DFT results

r2SCAN run on zirconium tantalum carbide ZrTa2C2 in R-3m, (01-18) surface finished: workfunction = 3.53 eV
PBEsol run on A15 V3Si in Pm-3n, (210) surface finished: workfunction = 4.33 eV; vs experiment: V3Si (A15 (beta-tungsten structure), Pm-3n): work function = 4.4 eV ((001) face, previous measurement quoted)
r2SCAN run on TiWZn in P4/nmm, (001) surface finished: workfunction = 4.36 eV
r2SCAN run on zirconium vanadium silicide ZrVSi in P4/nmm, (001) surface finished: workfunction = 2.82 eV